| crystal | space group | case | experiment | theory | remark | CBM depth below vacuum [eV] |
|---|---|---|---|---|---|---|
| Ga<sub>5</sub>P<sub>4</sub>Sb(1 0 0) slab | I-4 | 13.2 Å thick film | - | hybrid DFT (HSE06) | - | 3.3 |
| Cd2HgTe3 | - | (010) film, about 14 Å thick ({110} on the underlying cubic axes), with S for the outermost Te | - | DFT (r2SCAN) | - | 4.5 |
| Ga<sub>2</sub>Al<sub>3</sub>As<sub>5</sub>(0 1 0) slab | Cm | 4.0 Å thick film | - | vdW-DF3-opt2 | - | 3.8 |
| In<sub>5</sub>N<sub>2</sub>PAs<sub>2</sub>(11-20) slab | R3m | 7.9 Å thick film | - | DFT-PBEsol | - | 4.6 |
| Sr<sub>2</sub>Nb<sub>2</sub>O<sub>7</sub> (strontium pyroniobate) | C2/m | (1 1 0) slab, 16.9 Å thick film | - | r2SCAN+D3(BJ) | - | 2.1 |
| Cs4RuO4 | I4/m | (100) surface, 8.5 Å film | - | HISS | not the ground state | 0.9 |
| ZrTiSnS<sub>6</sub> | - | neutral antisite zirconium on the tin sublattice (Zr<sub>Sn</sub>) in a sheet, supercell of 36 atoms | - | vdW-DF3-opt1 | - | 6.0 |
| CsBr (cesium bromide) | P6<sub>3</sub>/mmc | (11-20) slab, 12.4 Å thick film | - | HSE12 | - | 1.1 |
| CsCaSbCl<sub>6</sub>(11-20) slab | P312 | 10.5 Å thick film | - | optPBE-vdW | - | 3.7 |
| Pb4SnS5 | C2/m | (100) surface, 12.0 Å film | - | WC | - | 3.7 |
| PbCdSn2Te4 | C2/m | (010) surface, 6.6 Å film | - | DFT (r2SCAN) | - | 4.4 |
| Rb<sub>2</sub>SrSn<sub>2</sub>Se<sub>4</sub>(0 1 0) slab | C2/m | 8.4 Å thick film | - | rev-vdW-DF2 | - | 2.9 |
| K2MgH4 | I4/mmm | (001) surface, 6.7 Å film | - | LAK | - | 0.5 |
| InAlPSb(11-20) slab | P3m1 | 8.5 Å thick film | - | LAK | - | 3.6 |
| PbVO<sub>3</sub>Cl(0 0 1) slab | Pnma | 7.1 Å thick film | - | DFT-PBEsol | - | 5.1 |
| Li2PtBr6 | P-31m | sheet, 3 layers | - | rVV10 | - | 5.4 |
| scheelite-type barium molybdate(0 0 1) slab | - | 6.3 Å thick film | - | DFT (LDA) | - | 2.7 |
| orthorhombic GeS | Pnma | sheet, 1 layer | GeS (Pnma): electron affinity 4.11 eV (photoemission ionisation energy minus band gap) | r2SCAN+rVV10 | - | 3.4 |
| WMoSSe<sub>3</sub> | Pmc2<sub>1</sub> | freestanding sheet, 2 layers thick | - | rVV10 | doubtful | 4.4 |
| SbSeCl | P2<sub>1</sub>/m | freestanding sheet, thickness 1 layer | - | EV93 | - | 4.3 |
| Sr4SbBr5 | C2/m | (010) surface, 9.2 Å film | - | DFT (r2SCAN) | - | 2.4 |
| MgSnO2 | Pmm2 | sheet, 1 layer | - | hybrid DFT (HSE06) | doubtful | 1.8 |
| Cs<sub>2</sub>MoOCl<sub>5</sub>(1 0 0) slab | I4mm | 10.7 Å thick film | - | DFT (LDA) | - | 4.9 |
| tetragonal rutile tin dioxide(1 0 1) slab | - | 8.0 Å thick film | SnO2 (P42/mnm): electron affinity 4.8 eV | PBEsol+D3(BJ) | - | 6.3 |
| CdCN2 | R-3m | (11-20) surface, 8.8 Å film | - | r2SCAN+D3(BJ) | - | 2.5 |
| Mg<sub>2</sub>HgZn<sub>2</sub>Se<sub>5</sub>(1 0 0) slab | I-4m2 | 8.3 Å thick film | - | DFT-PBEsol | - | 4.2 |
| LiNbO<sub>2</sub> (lithium niobite) | R3m | (11-20) slab, 7.2 Å thick film | - | hybrid DFT (HSE06) | - | 2.4 |
| Ag<sub>2</sub>CdGeSe<sub>3</sub>Te(0 1 0) slab | Cm | 8.4 Å thick film | - | HISS | - | 4.3 |
| GaTeSiAs | P3m1 | freestanding sheet, thickness 1 layer | - | r2SCAN+D3(BJ) | doubtful | 4.1 |
| SnGeSe<sub>2</sub> | P2<sub>1</sub>/m | freestanding sheet, 2 layers thick | - | optB86b-vdW | - | 3.7 |
| Hf<sub>3</sub>TiS<sub>4</sub>Se<sub>4</sub> | Cm | freestanding sheet, 2 layers thick | - | HSE03 | - | 5.2 |
| Fr<sub>2</sub>Se<sub>3</sub>(1 1 0) slab | Cmc2<sub>1</sub> | 6.5 Å thick film | - | hybrid DFT (HSE06) | - | 1.8 |